Simulation summary

PBE+D3(BJ) gives hcp Zn [P6₃/mmc, No. 194] a volume of 14.3 Å3/atom. In experiments on Zn (P63/mmc), the volume is 15.21 Å³/atom (diffraction). LDA gives TiIrO4 [Cmmm] a N(E) within ~0.4 eV of EF of 0.362 states/eV per atom. WC gives cubic Ga₂PdLi [Fm-3m, No. 225] a N(E) within ~0.4 eV of EF of 0.240 states/eV per atom. SevenNet-l3i5 (machine-learned potential) predicts that the (11-20) surface of AgCrS2 [R3m] (6.9 Å film) has a surface energy σ of 0.46 J m⁻². HSE06@PBE gives monoclinic Al₄Ga₂InPAs₆ [Cm, No. 8] a calculated Eg of 1.65 eV. PBE predicts that trigonal MoTiN₂ [P-3m1, No. 164] (remark: doubtful) has a N(E) within ~0.2 eV of EF of 0.294 states/eV per atom. PET-OMat-S (machine-learned potential) gives InGaSeTe [R3m] (remark: doubtful: it includes the strain energy of another functional's geometry) a ΔEf of -0.43 eV per atom. r²SCAN gives the (11-20) surface of SnGeSi4 [P3m1] (4.0 Å film, hydrogen-capped) an excess energy per unit surface area vs. the bulk and free H₂ molecules of 0.151 J m⁻². PBEsol gives a substitutional iron impurity at the hafnium site in orthorhombic ordered Ba₀.₅Sr₀.₅HfO₃ [Cmmm, No. 65] (12.5% Fe-doped) a cell spin magnetic moment of 2.002 μ_B and a largest single-site spin moment (m_max) of 1.724 μ_B. r2SCAN+D3(BJ) gives a neutral Ga vacancy (site 2 of 6) in Ga6NP2As3 [Cm] (36-atom cell, from the pure elements) a ΔEf of 4.26 eV. PBE+D3(BJ) predicts that a substitutional bromine impurity at the selenium site (site 2 of 2) in trigonal ordered GaSe₀.₅S₀.₅ [P3m1, No. 156] (1-in-8 replacement) has a unit cell dimension a of 3.709 angstrom, a length of lattice vector c of 15.61 angstrom, a mean distance between the dopant and its 3 nearest neighbours of 2.683 angstrom and a ΔV_atom/V_atom of 0.714 %. PBEsol gives tetragonal ordered Cd₀.₂₅Hg₀.₅Zn₀.₂₅Te [I-4, No. 82] a unit cell dimension a of 6.395 angstrom and a length of lattice vector c of 12.76 angstrom. HSE06 predicts that monoclinic MnCdSe₂ [Cm, No. 8] has a calculated maximum bandgap in the neighbourhood of the Fermi energy of 2.084 eV, a calculated highest occupied to lowest unoccupied eigenvalue gap of 2.084 eV and a largest single-site spin moment (m_max) of 4.398 μ_B. PBE gives P substituting for Si (site 8 of 8) in WMoSi4 [P2] (4.17% P) a calculated highest occupied to lowest unoccupied eigenvalue gap of 0.000 eV. PBEsol gives the (11-20) surface plane of hexagonal ScY [P-6m2, No. 187] (thickness t = 5.2 Å) an average nearest-neighbor distance ⟨dNN⟩ of 3.176 angstrom, a geometric slab thickness excluding atomic radii of 3.443 angstrom and a minimum atomic pair distance r_min of 3.083 angstrom. PBEsol gives the (311) surface plane of fluorite-type NiSi₂ (thickness t = 8.1 Å) an average nearest-neighbor distance ⟨dNN⟩ of 2.289 angstrom, a geometric slab thickness excluding atomic radii of 7.140 angstrom and a minimum atomic pair distance r_min of 2.248 angstrom. PBEsol predicts that rhombohedral Fe₆LiGe₄ [R-3m, No. 166] has a net spin moment of 0.85 μB per atom. PBEsol gives α-cristobalite SiO2 [P41212] a unit cell dimension a of 5.016 angstrom, a length of lattice vector c of 6.980 angstrom, a theoretical density of 2.272 g/cm3, an average nearest-neighbor distance ⟨dNN⟩ of 1.630 angstrom and a minimum atomic pair distance r_min of 1.630 angstrom. In experiments on it, a = 4.97, c = 6.92 Å (α cristobalite) and the density is 2.26 g/cm³ (cristobalite, X-ray density, phase in fly ash sintered at 1200 C, X-ray diffraction). PBEsol+D3 gives rhombohedral Lu₂S₃ [R-3c, No. 167] a ΔEf of -2.19 eV per atom. PBE gives rhombohedral ordered Ga₀.₂₅Al₀.₇₅As₀.₂₅Sb₀.₇₅ [R3m, No. 160] (remark: without LO-TO splitting) an ω_max(Γ) of 341 cm^-1. PBEsol+SOC predicts that the (0001) surface plane of hcp Ru (thickness t = 4.3 Å) has a vacuum work function of 5.12 eV. In the lab, it shows a work function of 5.52 eV (single crystal, (0001) face, photoemission). PBEsol+U gives the (110) surface of TiO2(B) [C2/m] (10.6 Å film) an IP of 7.19 eV. When TiO2 (P42/mnm) is measured, the ionisation energy is 7.67 eV (single crystal, (110) face, UPS work function plus XPS valence-band edge). r2SCAN+D3(BJ) predicts that orthorhombic MgCl₂ [Pmma, No. 51] has a conduction-band effective mass of 0.39 mₑ. PET-MAD-S 1.6+D3(BJ) (machine-learned potential) predicts that monoclinic ordered Al₀.₆₂₅In₀.₃₇₅P₀.₇₅As₀.₂₅ [C2, No. 5] has a ΔEf of -0.55 eV per atom. PET-OMat-S (machine-learned potential) predicts that Mg substituting for Al (site 3 of 3) in GaAl3N4 [Pm] (1 in 12) has a substitutional energy of 2.44 eV. PET-MAD-S 1.6 (machine-learned potential) gives Hf6ZrC7 [R-3m] a ΔEf of -1.11 eV per atom. r²SCAN gives the (100) surface plane of tetragonal GaMnGe [P4/nmm, No. 129] (thickness t = 7.9 Å) a net spin moment of 1.07 μB per atom. r²SCAN predicts that the (0001) surface plane of rhombohedral GaP [R-3m, No. 166] (thickness t = 6.4 Å) has an IP of 5.04 eV. Measurements on GaP (F-43m) find an ionisation energy of 5.83 eV (photothreshold). HSE06@PBE predicts that the (100) surface plane of orthorhombic Al₃P₂As [Pmn2₁, No. 31] (thickness t = 9.9 Å) has an electron affinity of 4.35 eV. PBE0@PBE gives a freestanding sheet of monoclinic ordered W₀.₅Mo₀.₅Te₂ [Cm, No. 8] (thickness of 3 layers) a calculated minimum direct band gap of 2.092 eV. HSE06 gives a substitutional bismuth impurity at the antimony site in α-Cs₃Sb₂Cl₉ [P321, No. 150] (1-in-4 replacement) a calculated maximum bandgap in the neighbourhood of the Fermi energy of 3.016 eV and a calculated highest occupied to lowest unoccupied eigenvalue gap of 3.016 eV. Experiment gives undoped Cs3Sb2Cl9 (P321) an optical gap of 2.96 eV (powder, diffuse reflectance). r2SCAN+rVV10 predicts that the (11-20) surface plane of trigonal SnZnAs₂ [P3m1, No. 156] (thickness t = 8.4 Å) has an IP of 5.19 eV.